DFT results

CsYHgSe3 (space group Cmcm, orthorhombic) by HSE06 hybrid DFT -> lattice parameter a 4.275 angstrom, cell parameter along the b axis 16.275 angstrom, c-axis lattice parameter 11.101 angstrom; vs experimental value: a = 4.223, b = 15.839, c = 10.997 Å (153 K, diffraction, on the paper's own axes)
AsI3 (space group R-3, rhombohedral) by revPBE+D3 (remark: it relaxed far from the starting structure) -> lattice parameter a 7.021 angstrom, c-axis lattice parameter 19.800 angstrom; vs experimental value: a = 7.209, c = 21.436 Å (diffraction)
Fe2CoGa (space group F-43m) by PBE+D3 -> lattice parameter a 5.667 angstrom
NaYTe4O10 (space group P42/nbc, tetragonal) by optB86b-vdW -> lattice parameter a 8.943 angstrom, c-axis lattice parameter 13.469 angstrom; vs experimental value: a = 8.934, c = 13.485 Å (298 K, diffraction)
tetragonal CsO2 by optB88-vdW -> lattice parameter a 4.349 angstrom, c-axis lattice parameter 7.255 angstrom; vs experimental value: a = 6.28 Å (tetragonal, powder X-ray diffraction)
BiSeI (space group Pnma, orthorhombic) by rev-vdW-DF2 -> lattice parameter a 8.749 angstrom, cell parameter along the b axis 4.233 angstrom, c-axis lattice parameter 10.678 angstrom; vs experimental value: a = 8.707, b = 4.22, c = 10.584 Å (on the paper's own axes)
RbClO3 (space group R3m, rhombohedral) by RPBE (remark: it relaxed far from the starting structure) -> lattice parameter a 6.164 angstrom, c-axis lattice parameter 10.703 angstrom; vs experimental value: a = 6.092, c = 8.129 Å (KBrO3 type)
Ba2NiWO6 (space group Fm-3m, cubic) by vdW-DF3-opt2 -> lattice parameter a 8.053 angstrom; vs experimental value: a = 8.067 Å (powder XRD)
HfPtSn (space group F-43m) by r2SCAN+rVV10 -> lattice parameter a 6.323 angstrom; vs experimental value: a = 6.31 Å (diffraction)
O'3-NaNiO2 (space group C2/m) by r2SCAN+rVV10 -> lattice parameter a 5.309 angstrom, cell parameter along the b axis 2.817 angstrom, c-axis lattice parameter 5.523 angstrom, ∠(a, c) 110.76 degrees; vs experimental value: a = 5.321, b = 2.844, c = 5.582 Å (powder diffraction, on the paper's own axes)
braunite Mn7SiO12 by vdW-DF2 -> lattice parameter a 9.677 angstrom, c-axis lattice parameter 19.002 angstrom; vs experimental value: a = 9.427, c = 18.695 Å (diffraction)
Li2MoO3(TeO3) (space group P21/c, monoclinic) by revPBE -> lattice parameter a 5.479 angstrom, cell parameter along the b axis 13.652 angstrom, c-axis lattice parameter 8.647 angstrom, ∠(a, c) 124.15 degrees
Ni3Sn-type LaAl3 (space group P63/mmc) by vdW-DF-cx -> lattice parameter a 6.635 angstrom, c-axis lattice parameter 4.598 angstrom; vs experimental value: a = 6.662, c = 4.609 Å (powder, X-ray diffraction)
Al (space group Fm-3m, cubic) by AM05 -> lattice parameter a 4.007 angstrom; vs experimental value: a = 4.05 Å (fcc, 298 K, X-ray diffraction)
YNiAl2 (space group Cmcm, orthorhombic) by r2SCANh -> lattice parameter a 4.017 angstrom, cell parameter along the b axis 10.317 angstrom, c-axis lattice parameter 6.817 angstrom
DyVO4 (space group I41/amd) by DFT (PBE) -> lattice parameter a 7.193 angstrom, c-axis lattice parameter 6.307 angstrom; vs experimental value: a = 7.09, c = 6.27 Å (ZrSiO4 type)
chalcopyrite CdGeP2 by r2SCAN+rVV10 -> lattice parameter a 5.740 angstrom, c-axis lattice parameter 10.788 angstrom; vs experimental value: a = 5.741, c = 10.775 Å (chalcopyrite, 298 K)
B2 RhAl by revPBE+D3 -> lattice parameter a 2.951 angstrom; vs experimental value: a = 2.981 Å (B2)
InCl3 (space group C2/m, monoclinic) by revTPSS -> lattice parameter a 6.530 angstrom, cell parameter along the b axis 11.308 angstrom, c-axis lattice parameter 7.727 angstrom, ∠(a, c) 105.50 degrees; vs experimental value: a = 6.415, b = 11.09, c = 6.292 Å (229.99 K, X-ray diffraction, on the paper's own axes)
ilmenite-type NiTiO3 by DFT (PBEsol) -> lattice parameter a 5.002 angstrom, c-axis lattice parameter 13.552 angstrom; vs experimental value: a = 5.032, c = 13.792 Å (ilmenite)
LuSi (space group Cmcm, orthorhombic) by optB88-vdW -> lattice parameter a 4.149 angstrom, cell parameter along the b axis 10.261 angstrom, c-axis lattice parameter 3.759 angstrom; vs experimental value: a = 4.15, c = 3.75 Å (on the paper's own axes)
Eu3Fe5O12 (space group Ia-3d) by HSE06+D3 -> lattice parameter a 12.402 angstrom; vs experimental value: a = 12.498 Å (garnet)
BaFeSi4O10 (space group P4/ncc, tetragonal) by revTPSS -> lattice parameter a 7.562 angstrom, c-axis lattice parameter 16.338 angstrom; vs experimental value: a = 7.516, c = 16.077 Å (diffraction)
rutile GeO2 (space group P42/mnm) by r2SCAN+rVV10 -> lattice parameter a 4.397 angstrom, c-axis lattice parameter 2.869 angstrom; vs experimental value: a = 4.396, c = 2.863 Å (tetragonal)